First-principles data

Calculations on monoclinic AgP2 [P2_1/c] with PBE+D3(BJ) yield a formation energy of -0.02 eV/atom. Experiment gives it a formation enthalpy of -11 kcal/mol, or -0.159 eV/atom (298 K).
With PBE, we obtain for rhombohedral CGa2S [R3m] a bulk modulus of 75 GPa.
Calculations on monoclinic Ge3Sn4 [C2/m] (biaxial ε_∥ = -1.2%, (010) plane) with PBE yield an electronic DOS in a window of about ±0.2 eV centered on the Fermi energy of 0.463 states/eV per atom and a mean in-plane stress σ_∥ (positive = tensile) of -0.600 GPa.
Calculations on rhombohedral Al4InP5 [R3m] (uniaxial strain ∥ [0001]: -2%) with PBE yield a m_e* of 0.35 mₑ.
Calculations on tetragonal BiLaO6Ti2 [P4/mmm] with SevenNet-l3i5 (machine-learned potential) yield an elastic stiffness constant C44 of 19.11 GPa, a VRH Poisson's ratio of 0.376, a polycrystalline longitudinal elastic wave velocity v_l of 5.451 km s⁻¹, a transverse elastic wave velocity in the polycrystal of 2.427 km s⁻¹ and a θ_D from elastic constants of 352.2 K.
Calculations on tetragonal CdP4 [P4_12_12] with r2SCAN yield a theoretical band gap of 1.35 eV. In experiments on CdP4 (monoclinic, P21/c), the band gap is 1.0 eV.
Calculations on trigonal CuFeSe2 [P3m1] (biaxial ε_∥ = -0.75%, (0001) plane) with LDA yield an electronic DOS in a window of about ±0.2 eV centered on the Fermi energy of 1.140 states/eV per atom, an average Fermi velocity of 1.969 10⁵ m/s, a spin polarisation in the vicinity of the Fermi level of -38.30 % and a maximum site-projected spin moment of 2.950 Bohr magnetons.
With optB88-vdW, we obtain for orthorhombic B3N4Sc [Imm2] an electronic DOS in a window of about ±0.2 eV centered on the Fermi energy of 0.176 states/eV per atom.
With PBEsol, we obtain for ZrTiSe4 [P-4m2] (at 1 GPa) (remark: doubtful) an electronic DOS in a window of about ±0.2 eV centered on the Fermi energy of 0.134 states/eV per atom.
With rVV10, we obtain for rhombohedral Cr2GeSe6Si [R3] a lowest q = 0 optical phonon frequency ν_opt (minus sign if imaginary) of 97.79 cm^-1.
With r2SCAN, we obtain for cubic RhW [Pm-3m] (remark: doubtful: the cell isn't fully relaxed) an electronic DOS in a window of about ±0.2 eV centered on the Fermi energy of 0.533 states/eV per atom and an average Fermi velocity of 8.547 10⁵ m/s.
Calculations on theta-Al2O3 (biaxial ε_∥ = +2%, (001) plane) with rigid-ion Morse (force field) yield a strain energy of 7.991 meV/atom and a mean in-plane stress σ_∥ (positive = tensile) of 7.248 GPa.
With PBEsol, we obtain for ScTlMo2O8 [P-3m1] a length of lattice vector a of 5.809 Å, a lattice parameter c of 7.346 Å, a ρ of 4.402 g/cc, an avg. NN distance r_NN of 1.885 Å, a shortest Mo–neighbor distance in the first coordination shell of 1.726 Å and a distance from molybdenum to the furthest atom in its first coordination sphere of 1.783 Å.
Calculations on WMo3Ir2Pt2 [Pmm2] with PET-OMAD-S (machine-learned potential) yield a lowest q = 0 optical phonon frequency ν_opt (minus sign if imaginary) of 100.8 cm^-1.
With rev-vdW-DF2, we obtain for GeNb3C3Sn [P3m1] a theoretical band gap of 0.00 eV.
With LDA, we obtain for monoclinic BiKO6Zr2 [C2/m] (biaxial ε_∥ = +0.75%, (010) plane) a theoretical band gap of 2.88 eV.
Calculations on rhombohedral Mg2S6TiZr [R3] (uniaxially strained by -3% along [11-20], zero transverse strain) with PET-OMAD-S (machine-learned potential) (remark: without LO-TO splitting) yield a top zone-centre optical mode of 366 cm^-1.
With PBE, we obtain for tetragonal O6Sr2TiZr [P4/mmm] (remark: doubtful: it includes the strain energy of another functional's geometry) a formation energy of -3.16 eV/atom.
With r2SCAN, we obtain for YNbFe4 [F-43m] a magnetization M of 1.12 Bohr magnetons per atom.
With PBEsol, we obtain for trigonal AlCu2GaO4 [P-3m1] a bulk modulus of 174 GPa.
With MACE-MPA-0 (machine-learned potential), we obtain for m-Li2O3Zr (biaxial ε_∥ = -1%, (001) plane) an average volume per atom of 10.3 Å³/atom.
With PBEsol, we obtain for monoclinic GeIr3PdSi3 [Pm] (in the unit cell of PdNi3GeSi3) an avg. NN distance r_NN of 2.346 Å and an average nearest-neighbor distance at the 10-coordinate Ir site of 2.537 Å.
Calculations on monoclinic Fe3Ge6HfMn3 [P2] (uniaxial strain ∥ [100]: -2%) with PBEsol yield a magnetization M of 0.73 Bohr magnetons per atom.
Calculations on orthorhombic IrO4Rh [Cmmm] (at a pressure of 8 GPa) with PBEsol yield a theoretical band gap of 0.00 eV.
Calculations on tetragonal O6Pb2RuTi [P4/mmm] with PBE yield a ρ of 8.745 g/cc, an avg. NN distance r_NN of 2.136 Å, a length of lattice vector a of 3.956 Å, a lattice parameter c of 8.000 Å and an average nearest-neighbor distance at the 12-coordinate Pb site of 2.808 Å.
With PBE, we obtain for orthorhombic AlW [Cmmm] a theoretical band gap of 0.00 eV.
With PBEsol, we obtain for Cs2HfCl6 [Fm-3m] a theoretical minimum vertical band gap of 4.184 eV. Experiment gives Cs2HfCl6 (Fm-3m) an optical gap of 5.6 eV (powder, photoluminescence excitation maximum of the intrinsic 375 nm emission).
With MS2, we obtain for cubic Cl6KNb [F-43m] (remark: doubtful: it includes the strain energy of another functional's geometry) a formation energy of -1.59 eV/atom.
With PBE, we obtain for monoclinic As4O4SeTe [C2/m] a ρ of 4.933 g/cc, an avg. NN distance r_NN of 2.020 Å, a length of lattice vector a of 11.94 Å, a cell length b of 3.652 Å, a lattice parameter c of 8.920 Å and a conventional unit cell angle β of 99.38 deg.
Calculations on rutile O2Ti [P4_2/mnm] with PBE yield an elastic stiffness constant C13 of 146.9 GPa, an elastic stiffness constant C33 of 471.4 GPa, an elastic stiffness constant C44 of 114.8 GPa, a VRH Poisson's ratio of 0.276, a polycrystalline longitudinal elastic wave velocity v_l of 9.232 km s⁻¹ and a transverse elastic wave velocity in the polycrystal of 5.133 km s⁻¹. As measured, it has a C13 of 147 GPa (rutile, single crystal), a C33 of 480 GPa (rutile, 298 K), a C44 of 125 GPa (rutile, single crystal, 293 K), a Poisson's ratio of 0.27 (rutile, isotropic average), a longitudinal speed of sound of 9.15 km/s (rutile, polycrystal) and a transverse speed of sound of 5.137 km/s (rutile, single crystal, 298 K, Hill average from single-crystal constants, ultrasonic pulse).
Calculations on monoclinic CMo3NTa [Cm] with LDA yield a theoretical band gap of 0.00 eV.
Calculations on tetragonal FeNbO6Pb2 [P4/mmm] (strained +4.5% in shear between [001] and [100]) with PET-OMat-S (machine-learned potential) yield a strain energy of 5.320 meV/atom and a τ of 3.028 GPa.